When V10FeCo [I4/mmm] is calculated with PBEsol+DMFT, the calculated band gap is 0.00 eV.

When AlGaTe2 [Cm] is calculated with vdW-DF2, the calculated band gap is 0.84 eV.

We ran sX-LDA on Ag$_2$MnCl$_4$ (silver manganese chloride) [I-4] and found that its calculated band gap is 3.67 eV.

We ran OFR2 on YHgPb intermetallic [P6$_3$mc] and found that its calculated band gap is 0.00 eV.

We ran vdW-DF on Ti$_2$Rh$_4$Ni$_2$B (titanium rhodium nickel boride) [I4/mmm] (+2% uniaxial strain parallel to [110]) and found that its calculated band gap is 0.00 eV.

We ran MGGAC on AgGaS2 [P3m1] and found that its calculated band gap is 1.69 eV. In experiments on AgGaS2 (I-42d), the band gap is 2.62 eV (298 K).

When AgAuAl intermetallic [Cmcm] is calculated with GGA-PBEsol, the calculated band gap is 0.00 eV.

We ran HSE06 hybrid DFT on BaGeAs2O8 [C2/m] (+0.8% biaxial strain in the (001) plane) and found that its calculated band gap is 4.89 eV.

We ran LDA (VWN) on Fe5CoAl2 [Pbam] and found that its calculated band gap is 0.00 eV.

We ran rev-vdW-DF2 on C$_7$H$_9$NO$_6$S [P-1] (at a pressure of 1.5 GPa) and found that its calculated band gap is 3.03 eV.

When Sc$_2$NbB$_6$ (scandium niobium boride) [P6/mmm] is calculated with r2SCAN meta-GGA, the calculated band gap is 0.00 eV.

We ran SG4 on HgBrI [Cmc2$_1$] and found that its calculated band gap is 2.32 eV. In experiments on HgBrI (alloy, Cmc21), the band gap is 2.7 eV (approximate absorption edge from UV-vis diffuse reflectance).

When Mg4Sn3S7 [Imm2] (at 2 GPa) is calculated with HSE06 hybrid DFT, the calculated band gap is 0.52 eV.

When C$_{10}$H$_6$Cl$_2$N$_2$S$_2$ [P-1] (at a pressure of 2 GPa) is calculated with r2SCAN+rVV10, the calculated band gap is 2.36 eV.

When VTiNbS$_6$ (vanadium titanium niobium sulfide) [R3] is calculated with HSE06+D3(BJ), the calculated band gap is 0.00 eV.

We ran HSE06 hybrid DFT on LaSr$_3$Pd intermetallic [I4mm] and found that its calculated band gap is 0.00 eV.

We ran HISS on V4Pt [Fmmm] (at 12 GPa) and found that its calculated band gap is 0.00 eV.

We ran revTPSS on Li$_2$MgSn intermetallic [F-43m] and found that its calculated band gap is 0.00 eV.

We ran HSE06 hybrid DFT on sinoite (Si$_2$N$_2$O) (under +1.2% shear between [100] and [001]) and found that its calculated band gap is 6.62 eV.

We ran HSE06 hybrid DFT on Sn$_2$Cd$_3$Hg$_3$Se$_2$Te$_6$ [P1] and found that its calculated band gap is 0.64 eV.

We ran SOGGA on Na$_2$TeF$_6$ [P312] and found that its calculated band gap is 3.64 eV.

When Ag2CdS2 [P21/c] is calculated with HSE06 hybrid DFT, the calculated band gap is 1.18 eV.

We ran GGA-PBEsol on Ru$_5$Mo$_3$ intermetallic [P4/mmm] (keeping the W$_5$Mo$_3$ lattice) and found that its calculated band gap is 0.00 eV.

We ran HSE06 hybrid DFT on Ca2LaYGa4Si4 [C2/m] (on the lattice of Ca2LaYAl4Si4) and found that its calculated band gap is 0.00 eV.

We ran GGA-PBEsol on La4In5Se13 [Pbam] (on the lattice of La4In5S13) and found that its calculated band gap is 0.00 eV.

We ran MVS on TaNiB [Cmcm] (at 8 GPa) and found that its calculated band gap is 0.00 eV.

We ran HLE17 on rhombohedral NaSc2AsO6 [R3] and found that its calculated band gap is 3.72 eV.

When K2TlPO4 [Imm2] (+0.75% biaxial strain in the (001) plane) is calculated with HLE17, the calculated band gap is 4.90 eV.

When La$_4$GePTe$_2$ [Cmmm] is calculated with HSE06 hybrid DFT, the calculated band gap is 0.00 eV.

We ran DFT-LDA on Ga$_5$P$_2$As$_2$Sb [R3m] and found that its calculated band gap is 0.00 eV.

When Co$_4$CuIn$_5$ intermetallic [P4/mmm] is calculated with optB86b-vdW, the calculated band gap is 0.00 eV.

When NiAs-type AlAs [P6$_3$/mmc] is calculated with HSE06 hybrid DFT, the calculated band gap is 0.00 eV. In experiments on AlAs (F-43m), the band gap is 2.17 eV (indirect, approximate).